Computed values

Task: estimate the HSE06+BSE result for ScGaAl2N4 in Cmmm, #65.
Answer: RI at 589 nm (incl. excitons) 2.590

Task: estimate the HSE06+BSE result for orthorhombic zinc germanium dinitride in Pna21, #33 (biaxially strained by +0.75% in the (001) plane).
Answer: RI at 589 nm (incl. excitons) 2.461
In the lab, ZnGeN2 (Pna21) shows a refractive index of 2.46 (film, at 632.8 nm, along c, ellipsometry).

Task: estimate the HSE06+BSE result for GaAl3N4 in C2/m.
Answer: RI at 589 nm (incl. excitons) 2.424

Task: estimate the HSE06+BSE result for FrKI2 in R-3m, #166 (biaxially strained by +3% in the (0001) plane).
Answer: RI at 589 nm (incl. excitons) 1.934

Q: What does G0W0+BSE give for ZnAl2HfO6 in R3?
A: The RI at 589 nm (incl. excitons) is 1.966.

Q: What does G0W0+BSE give for tetragonal SiS2 in I-42d (-1.6% biaxial strain in the (001) plane)?
A: The RI at 589 nm (incl. excitons) is 2.414.

Q: What does HSE06+BSE give for KLiZnS2 in I-4m2?
A: The RI at 589 nm (incl. excitons) is 2.300.

Task: estimate the HSE06+BSE result for HfNH in F-43m, #216.
Answer: RI at 589 nm (incl. excitons) 3.256

Q: What does HSE06+BSE give for RaSrBr4 in R-3m, #166 (biaxially strained by +2% in the (0001) plane)?
A: The RI at 589 nm (incl. excitons) is 1.955.

Q: What does HSE06+BSE give for Mg3ZnO4 in Cmmm (at 2 GPa)?
A: The RI at 589 nm (incl. excitons) is 1.907.

Task: estimate the HSE06+BSE result for Sr3SSe2 in P-3m1, #164 (uniaxially strained by +1% along [1-100], zero transverse strain).
Answer: RI at 589 nm (incl. excitons) 2.465

Q: What does HSE06+BSE give for wurtzite-stannite MgCu2SiS4?
A: The RI at 589 nm (incl. excitons) is 2.604.

Task: estimate the HSE06+BSE result for orthorhombic beryllium silicon nitride (pressure: 10 GPa).
Answer: RI at 589 nm (incl. excitons) 2.150

Task: estimate the G0W0+BSE result for cubic BAs in F-43m (+1% uniaxial strain along [001]).
Answer: RI at 589 nm (incl. excitons) 3.380
In experiments on unstrained BAs (F-43m), the refractive index is 3.29 (at 657 nm, Fabry-Perot interference).

Q: What does HSE06+BSE give for SnGe2SiO8 in Immm?
A: The RI at 589 nm (incl. excitons) is 1.960.

Task: estimate the HSE06+BSE result for cubic hafnium dioxide in Fm-3m, #225.
Answer: RI at 589 nm (incl. excitons) 2.355
Experimentally, HfO2 (phase not stated) has a refractive index of 2.08 (at 600 nm, 298 K).

Task: estimate the HSE06+BSE result for rock-salt MgSe in Fm-3m (-3% uniaxial strain along [111]).
Answer: RI at 589 nm (incl. excitons) 2.766
As measured, unstrained MgSe (rock salt, Fm-3m) has a refractive index of 2.44 (at 589 nm).

Q: What does HSE06+BSE give for MgGeZn2O4 in Pmm2 (on the lattice of MgSnZn2O4)?
A: The RI at 589 nm (incl. excitons) is 2.453.

Task: estimate the HSE06+BSE result for scandium orthophosphate in Cmmm, #65.
Answer: RI at 589 nm (incl. excitons) 2.036

Q: What does HSE06+BSE give for HfZrSn2O8 in C2, #5?
A: The RI at 589 nm (incl. excitons) is 2.219.

Q: What does HSE06+BSE give for MgInAlS4 in I-4, #82?
A: The RI at 589 nm (incl. excitons) is 2.364.

Task: estimate the HSE06+BSE result for yttrium orthoscandate in Imma, #74.
Answer: RI at 589 nm (incl. excitons) 2.179

Q: What does HSE06+BSE give for strontium zinc oxysulfide in P63mc, #186 (in the BaZnOS lattice)?
A: The RI at 589 nm (incl. excitons) is 2.428.

Q: What does HSE06+BSE give for ordered Ga0.75Al0.25N in Amm2, #38?
A: The RI at 589 nm (incl. excitons) is 2.389.

Q: What does HSE06+BSE give for GaAl4N5 in I-4?
A: The RI at 589 nm (incl. excitons) is 2.230.

Q: What does HSE06+BSE give for LuSbO4 in I41/a, #88?
A: The RI at 589 nm (incl. excitons) is 2.108.

Task: estimate the HSE06+BSE result for gallium(III) nitride (+4.5% shear deformation between [11-20] and [1-100]).
Answer: RI at 589 nm (incl. excitons) 2.464
Experiment gives unstrained GaN (hexagonal, P63mc) a refractive index of 2.33 (at 1240 nm, at 1 eV).

Q: What does HSE06+BSE give for ringwoodite (dimagnesium silicate) ([111] axis strained uniaxially by +3%)?
A: The RI at 589 nm (incl. excitons) is 1.749.
When unstrained Mg2SiO4 (forsterite) is measured, the refractive index is 1.67 (at 589 nm, single value for birefringent crystal).

Task: estimate the G0W0+BSE result for Mg2GeZnO4 in Pmm2, #25.
Answer: RI at 589 nm (incl. excitons) 2.364

Task: estimate the G0W0+BSE result for GeSi5N8 in F-43m (at 4 GPa).
Answer: RI at 589 nm (incl. excitons) 2.268

Task: estimate the HSE06+BSE result for InAsO4 in I41/a.
Answer: RI at 589 nm (incl. excitons) 2.098

Task: estimate the HSE06+BSE result for Tl2ZnF4 in I4/mmm, #139.
Answer: RI at 589 nm (incl. excitons) 2.109